Within r2SCAN meta-GGA, CdGeO3 (I-4, no. 82) is found to have a mean atomic volume of 19.1 A^3/atom. When CdGeO3 (C2/c) is measured, the volume is 13.41 Å³/atom (diffraction).